First-principles data

crystal & symmetry & case & method & remark & effective mass of electrons [mₑ] & observed \\
\hline
monoclinic Sr$_{2}$HfSnO$_{6}$ & No. 12 & at 8 GPa & GGA-PBE & doubtful & 0.41 & - \\
Zn2Sn3O8 & C2/m & - & PBE+D3(BJ) & - & 0.20 & - \\
tetragonal Na$_{4}$SrSe$_{2}$I$_{2}$ & No. 123 & - & GGA-PBEsol & - & 0.27 & - \\
defect chalcopyrite CdGa$_{2}$Se$_{4}$ & No. 82 & -0.75% (110) biaxial strain & GGA-PBE & - & 0.14 & unstrained CdGa2Se4 (I-4): electron mass 0.14 m_e (single crystal, 13 K, analysis of measured exciton spectra) \\
trigonal ordered In$_{0.5}$Ga$_{0.5}$S$_{0.125}$Se$_{0.875}$ & No. 156 & +1.5% (0001) biaxial strain & PBE+D3(BJ) & doubtful: the gap is so narrow that the bands may be inverted & 0.08 & - \\
ZnAl2O4 spinel & Fd-3m & - & GGA-PBE & doubtful: the differences between the cells may be largely numerical noise or rounding & 0.34 & - \\
alpha-quartz SiO2 & P3221 & +2.4% biaxial strain in the (0001) plane & PBEsol+D3(BJ) & - & 1.81 & SiO2 (amorphous): electron mass 0.5 m_e (film, tunnelling effective mass, thermally grown thin oxide, Fowler-Nordheim tunnelling) \\
monoclinic SnHfSiO$_{6}$ & No. 3 & - & DFT-LDA & - & 0.76 & - \\
CsPbFBr2 & P4/mmm & - & GLLB-SC & - & 0.26 & - \\
InGaAlN3 & P3m1 & - & GGA-PBEsol & - & 0.15 & - \\
hexagonal Cs$_{3}$IBr$_{2}$ & No. 187 & - & GGA-PBE & - & 0.39 & - \\
GaTe & - & 2D sheet & GGA-PBEsol & - & 0.30 & - \\
monoclinic ordered Cs$_{0.5}$K$_{0.5}$GeBr$_{3}$ & No. 6 & - & r²SCAN+D3(BJ) & - & 0.57 & - \\
tetragonal MgSnO$_{3}$ & No. 99 & at the lattice parameters of MgGeO$_{3}$ & PBE+D3(BJ) & - & 0.25 & - \\
wolframite-type MgWO$_{4}$ & No. 13 & - & GGA-PBEsol & - & 2.27 & - \\
orthorhombic Si$_{2}$GeO$_{6}$ & No. 21 & under biaxial strain of +2% in the (001) plane, other dimensions fixed & PBE+D3(BJ) & - & 1.76 & - \\
monoclinic ordered HfS$_{0.6}$Se$_{1.4}$ & No. 8 & - & rev-vdW-DF2 & doubtful & 0.52 & - \\
monoclinic ordered Cd$_{0.5}$Zn$_{0.5}$S & No. 6 & under biaxial strain of +1.5% in the (001) plane, other dimensions fixed & PBE+D3(BJ) & - & 0.14 & - \\
Cs2InGaSe4 & I-42m & - & DFT-LDA & doubtful & 0.23 & - \\
Sc2AlN3 & Immm & - & r²SCAN & - & 0.34 & - \\
tetragonal ordered Mg$_{0.5}$Cd$_{0.5}$SnO$_{2}$ & No. 99 & - & DFT-LDA & - & 0.48 & - \\
3C-SiC & - & - & GGA-PBEsol & - & 0.29 & electron mass 0.31 m_e (zincblende) \\
SnSiO4 & I-4 & - & GGA-PBE & - & 0.62 & - \\
NaCu3O2 & R-3m & - & GGA-PBEsol & - & 3.25 & - \\
SnGeO2 & Cmc21 & - & r²SCAN & - & 0.44 & - \\
trigonal HfSiC$_{2}$ & No. 156 & under biaxial strain of +3% in the (0001) plane, other dimensions fixed & GGA-PBE & doubtful & 0.65 & - \\
hexagonal K$_{5}$AgSe$_{3}$ & No. 189 & - & DFT-LDA & - & 0.23 & - \\
monoclinic MoO$_{2}$Br$_{2}$ & No. 9 & under +3% shear between [001] and [010] & r²SCAN & - & 0.98 & - \\
BaCu2O2 & I41/amd & -3% biaxial strain in the (100) plane & r²SCAN & - & 0.35 & - \\
1T-HfSe2 & P-3m1 & - & optB88-vdW & - & 0.46 & - \\
BiSbSeTe2 & Cm & +1% biaxial strain in the (001) plane & PBE+D3(BJ) & doubtful: the gap is so narrow that the bands may be inverted & 0.10 & - \\
InGaO3 & R-3 & -1.6% biaxial strain in the (0001) plane & GGA-PBEsol & - & 0.19 & - \\